Calculated properties

Au3Cu3Sn2 (#166) by MACE-MPA-0 (machine-learned potential) → wavenumber of the lowest-lying optical phonon at the Brillouin zone centre (negative if imaginary) 28.34 cm⁻¹
Eu2OTe (#166), +1.6% uniaxial strain along [11-20] by PBE → net spin moment 3.50 μB per atom
ordered WS1.5Se0.5 (#8), -1.5% uniaxial strain along [010] by GFN1-xTB (tight binding) → E(ε) − E(0) 2.432 meV atom⁻¹, uniaxial stress σ (positive in tension) -3.088 GPa
W7Nb (#12) by PBE → average distance from the Nb site to its 8 nearest neighbors 2.772 angstrom
HfMoCN (R3m) by PBE → formation enthalpy -0.74 eV atom⁻¹
VNb2CN2 (#187), on the lattice of TaNb2CN2 by r2SCAN → DOS near EF (about ±0.2 eV) 0.465 states/eV per atom
lanthanum hexaboride (LaB6) (#221) by PBE+D3(BJ) → mean atomic volume 10.0 Å^3/atom; vs experiment: volume = 10.26 Å³/atom (diffraction)
SnGeS2Se2 (#6), +2.4% uniaxial strain along [001] by LDA (remark: without LO-TO splitting) → highest-frequency Γ mode without LO–TO splitting 326 cm⁻¹
HfTiZr2Se8 (#21) by MACE-MPA-0 (machine-learned potential) → formation enthalpy -1.11 eV atom⁻¹
AlInGa6Sb8 (#216), +3% biaxial strain in the (110) plane by r2SCAN → ρ 5.125 g/cc, mean nearest-neighbour (NN) spacing 2.694 angstrom, distance from indium to the closest atom in its first coordination shell 2.801 angstrom, maximum first-shell bond length around indium 2.825 angstrom, strain along the (110) plane normal -1.446 %
Sn6SiC3 (#160) by LAK → calculated band-gap energy 0.00 eV
SrCaRu2O6 (#44) by PBEsol → formation enthalpy -1.87 eV atom⁻¹